Simulation summary

Y2Ru3Ni (space group R-3m), +2% biaxial strain in the (11-20) plane | PET-OMAD-S (machine-learned potential) | volume per atom 16.8 Å³/atom
CuInC2O6 (space group R-3) | HSE | computed VBM–CBM gap 2.09 eV
ordered In0.25Ga0.75Se0.75S0.25 (space group No. 156) | PET-OMat-S+D3(BJ) (machine-learned potential) | compression modulus 30 GPa
α-boron suboxide | DFT-LDA | volume per atom 7.1 Å³/atom [experimental value: volume = 7.34 Å³/atom (diffraction)]
Ba3TaTi2O9 (space group No. 65), uniaxial strain ε = -0.5% along [001] | GGA-PBEsol | cell parameter a 5.680 Å | b 17.04 Å | lattice parameter c 3.991 Å | calculated density 7.161 g/cc | ⟨dNN⟩ 2.151 Å | shortest Ti–neighbor distance in the first coordination shell 1.982 Å
B8 aluminum arsenide, at a pressure of 4 GPa | GGA-PBEsol | D(EF) 0.186 states/eV per atom
PbHgZn3S5 (space group No. 160) | DFT-LDA (remark: doubtful: it includes the strain energy of another functional's geometry) | E_f -0.59 eV/atom
ordered SrHf0.5Ti0.5O3 (space group No. 38), uniaxial strain ε = +1.2% along [100] | GGA-PBEsol (remark: doubtful) | hole effective mass (harmonic mean over directions) 1.478 mₑ
YZn (space group Pm-3m), on the lattice of LaZn | GGA-PBEsol | polycrystalline Poisson's ratio ν (Hill average) 0.201 | vL (polycrystal) 3.770 km/s | polycrystalline shear wave velocity 2.306 km/s | θD from elastic constants 258.9 K [experimental value: YZn (Pm-3m): Debye temperature = 307 K (from the elastic constants, on a single crystal)]
NbW2Mo (space group Pmmm), +3.38% shear strain between [100] and [001] | GGA-PBEsol | ⟨dNN⟩ 2.711 Å | shortest W–neighbor distance in the first coordination shell 2.711 Å | distance from tungsten to the furthest atom in its first coordination sphere 2.799 Å
ordered Sn0.5Ge0.25Si0.25N (space group No. 26) | HSE06@PBE | computed minimum direct energy gap 1.696 eV
Bi4O3Te3 (space group No. 5) | PBE+D3(BJ) | density of states N(E) averaged over approximately EF ± 0.2 eV 0.058 states/eV per atom
CsCl-type ruthenium monosilicide | GGA-PBEsol | ħω_p (directional average) 5.657 eV | (ρλ)_avg over directions 17.71 10⁻¹⁶ Ω m² | polycrystalline Poisson's ratio ν (Hill average) 0.311 | vL (polycrystal) 7.110 km/s | polycrystalline shear wave velocity 3.723 km/s | θD from elastic constants 536.7 K
ordered Sn0.75Si0.25O2 (space group No. 71), +2.25% (001) biaxial strain, out-of-plane dimension fixed | MACE-MPA-0 (machine-learned potential) | strain energy per atom 16.92 meV/atom | ⟨σ∥⟩ (tension positive) 10.05 GPa
Mg2SnSiN4 (space group I-4) | HSE06@PBE | computed minimum direct energy gap 3.689 eV
Ti3AlN4 (space group No. 156) | PET-OMAD-S (machine-learned potential) | E_f -1.48 eV/atom
TiSiC2 (space group No. 186), +0.8% biaxial strain parallel to (11-20) | GGA-PBE | cell parameter a 3.208 Å | lattice parameter c 10.81 Å | calculated density 3.468 g/cc | ⟨dNN⟩ 1.947 Å | shortest Si–neighbor distance in the first coordination shell 1.924 Å | distance from silicon to the furthest atom in its first coordination sphere 1.943 Å
Y4PN3 (space group No. 221) | GGA-PBE (remark: without LO-TO splitting) | highest Γ-point phonon frequency 411 cm^-1
Ga2SeTe2, sheet, using the Sb2SeTe2 cell parameters | GGA-PBE | ⟨dNN⟩ 2.816 Å | z_max − z_min of the atomic positions 6.072 Å | average nearest-neighbor distance at the 6-coordinate Ga site 2.881 Å
MgS (space group P63mc) | DFT-LDA | cell parameter a 3.973 Å | lattice parameter c 12.85 Å | calculated density 2.132 g/cc | ⟨dNN⟩ 2.423 Å | shortest Mg–neighbor distance in the first coordination shell 2.421 Å | distance from magnesium to the furthest atom in its first coordination sphere 2.431 Å [experimental value: MgS (cubic, Fm-3m): density = 2.68 g/cm³ (theoretical density)]
VMo3Se8 (space group No. 44) | r²SCAN+rVV10 | E_f -0.75 eV/atom
SiGe (space group P-6m2), -1.6% biaxial strain in the (0001) plane | r²SCAN | computed VBM–CBM gap 0.43 eV [experimental value: Si0.5Ge0.5 (alloy, amorphous): optical gap = 1.43 eV (film, hydrogenated a-Si,Ge:H, about 50 at.% Ge, magnetron sputtered, Tauc plot)]
ordered Mg0.25Cd0.5Zn0.25O (space group No. 156), -1.5% biaxial strain parallel to (11-20) | MACE-MPA-0 (machine-learned potential) | strain energy per atom 2.910 meV/atom | ⟨σ∥⟩ (tension positive) -2.080 GPa
TaNbN2 (space group C2), -1.2% uniaxial strain along [100] | GGA-PBE (remark: doubtful) | hole effective mass (harmonic mean over directions) 0.808 mₑ